Computed values

[HSE06] Cs2CrF4 (space group P4/mmm): highest magnetic moment on any atom = 2.92 Bohr magnetons, net magnetization = 0.00 T, energy advantage of parallel spin alignment over the best alternative arrangement = -44 meV per magnetic atom
[r2SCAN] MnAu (space group P4/mmm): highest magnetic moment on any atom = 4.20 Bohr magnetons, net magnetization = 0.00 T, absolute value of the spin polarization at EF = 0.0 %, energy advantage of parallel spin alignment over the best alternative arrangement = -115 meV per magnetic atom; vs observed: ordered moment = 4.6 μB (CsCl type, tetragonally distorted at room temperature, for Mn, extrapolated to 0 K)
[r2SCAN] Ba2Fe2O5 (space group P-6m2): highest magnetic moment on any atom = 3.79 Bohr magnetons, net magnetization = 0.00 T, energy advantage of parallel spin alignment over the best alternative arrangement = -331 meV per magnetic atom; vs observed: BaFeO2.5 (monoclinic vacancy-ordered perovskite, P21/c): ordered moment = 3.8 μB (for Fe, 300 K, neutron powder diffraction)
[r2SCAN+U] Li3Co2(PO4)(P2O7) (space group P1) (remark: the magnetic order is undecided): highest magnetic moment on any atom = 2.59 Bohr magnetons, net magnetization = 0.00 T, energy advantage of parallel spin alignment over the best alternative arrangement = 0.0 meV per magnetic atom
[r2SCAN] BaSrMn₄N₄ (space group P4/mmm): highest magnetic moment on any atom = 3.24 Bohr magnetons, net magnetization = 0.00 T, energy advantage of parallel spin alignment over the best alternative arrangement = -632 meV per magnetic atom
[r2SCAN] GdMg₃Ir₅B (space group P2/m): highest magnetic moment on any atom = 7.04 Bohr magnetons, net magnetization = 0.00 T, absolute value of the spin polarization at EF = 0.0 %, energy advantage of parallel spin alignment over the best alternative arrangement = -1 meV per magnetic atom
[r2SCAN+U] CrVMo₂O₆ (space group P1): highest magnetic moment on any atom = 2.41 Bohr magnetons, net magnetization = 0.21 T, energy advantage of parallel spin alignment over the best alternative arrangement = -114 meV per magnetic atom
[r2SCAN] Y₃FeO₆ (space group R3): highest magnetic moment on any atom = 3.93 Bohr magnetons, net magnetization = 0.00 T, energy advantage of parallel spin alignment over the best alternative arrangement = -2 meV per magnetic atom
[r2SCAN] Co₂IrPd₂ (space group I4/mmm): highest magnetic moment on any atom = 2.25 Bohr magnetons, net magnetization = 1.00 T, absolute value of the spin polarization at EF = 56 %, energy advantage of parallel spin alignment over the best alternative arrangement = 15 meV per magnetic atom
[r2SCAN+rVV10] EuHgPb (space group P6₃mc) (remark: the magnetic order is undecided): highest magnetic moment on any atom = 6.91 Bohr magnetons, net magnetization = 0.00 T, absolute value of the spin polarization at EF = 0.0 %, energy advantage of parallel spin alignment over the best alternative arrangement = -1 meV per magnetic atom
[r2SCAN+U] Ba₅FeCr₂O₈ (space group Pmmm): highest magnetic moment on any atom = 3.39 Bohr magnetons, net magnetization = 0.00 T, energy advantage of parallel spin alignment over the best alternative arrangement = -125 meV per magnetic atom
[r2SCAN+U] manganese tungstate (space group I4₁md): highest magnetic moment on any atom = 4.06 Bohr magnetons, net magnetization = 0.00 T, energy advantage of parallel spin alignment over the best alternative arrangement = -11.8 meV per magnetic atom; vs observed: MnWO4 (P2/c): ordered moment = 4.42 μB (for Mn)
[r2SCAN] Sr₂Cu₃O₄Cl₂ (space group I4/mmm) (remark: the magnetic order is undecided): highest magnetic moment on any atom = 0.66 Bohr magnetons, net magnetization = 0.06 T; vs observed: ordered moment = 0.8 μB (single crystal, for Cu, 10 K, neutron diffraction)
[r2SCAN+U] Ba2CoO4 (space group P-3m1): highest magnetic moment on any atom = 2.98 Bohr magnetons, net magnetization = 0.00 T, energy advantage of parallel spin alignment over the best alternative arrangement = -15 meV per magnetic atom; vs observed: Ba2CoO4 (P21/c): ordered moment = 2.69 μB (for Co, at 5 K, by neutron diffraction, on a single crystal)
[r2SCAN+U+rVV10] vanadyl molybdate (space group P4/n): highest magnetic moment on any atom = 0.38 Bohr magnetons, net magnetization = 0.00 T, energy advantage of parallel spin alignment over the best alternative arrangement = -21 meV per magnetic atom; vs observed: ordered moment = 0.41 μB (for V, 2 K, neutron powder diffraction)
[r2SCAN] Cu₄Mn₇O₁₆ (space group P2/m): highest magnetic moment on any atom = 2.78 Bohr magnetons, net magnetization = 0.89 T, energy advantage of parallel spin alignment over the best alternative arrangement = 7.2 meV per magnetic atom
[r2SCAN+U+rVV10] AgMnCl₃ (space group C2/m): highest magnetic moment on any atom = 4.50 Bohr magnetons, net magnetization = 0.00 T, energy advantage of parallel spin alignment over the best alternative arrangement = -13 meV per magnetic atom
[r2SCAN] Cr₂PuO₇ (space group Cmc2₁): highest magnetic moment on any atom = 3.65 Bohr magnetons, net magnetization = 0.00 T, energy advantage of parallel spin alignment over the best alternative arrangement = -13 meV per magnetic atom
[r2SCAN] Pu₂RuSi₃ (space group Fmmm): highest magnetic moment on any atom = 4.75 Bohr magnetons, net magnetization = 0.00 T, absolute value of the spin polarization at EF = 0.0 %, energy advantage of parallel spin alignment over the best alternative arrangement = -39 meV per magnetic atom
[r2SCAN] U₆Co₆Ni₃B₄ (space group P6/mmm): highest magnetic moment on any atom = 1.65 Bohr magnetons, net magnetization = 0.24 T, absolute value of the spin polarization at EF = 35 %, energy advantage of parallel spin alignment over the best alternative arrangement = -44.8 meV per magnetic atom
[r2SCAN+U] Sr2Mn(PO4)(P2O7) (space group P21/c) (remark: the magnetic order is undecided): highest magnetic moment on any atom = 3.38 Bohr magnetons, net magnetization = 0.22 T
[r2SCAN+U] Zn₂FeCr₃O₈ (space group R3̄m): highest magnetic moment on any atom = 3.99 Bohr magnetons, net magnetization = 0.00 T, energy advantage of parallel spin alignment over the best alternative arrangement = -34 meV per magnetic atom
[r2SCAN+U+rVV10] Fe₂TcO₃Cl₄ (space group Immm) (remark: the magnetic order is undecided): highest magnetic moment on any atom = 3.87 Bohr magnetons, net magnetization = 0.04 T, absolute value of the spin polarization at EF = 56 %, energy advantage of parallel spin alignment over the best alternative arrangement = -97 meV per magnetic atom
[r2SCAN] Na₂FeP (space group P4/nmm): highest magnetic moment on any atom = 2.65 Bohr magnetons, net magnetization = 0.00 T, absolute value of the spin polarization at EF = 0.0 %, energy advantage of parallel spin alignment over the best alternative arrangement = -230 meV per magnetic atom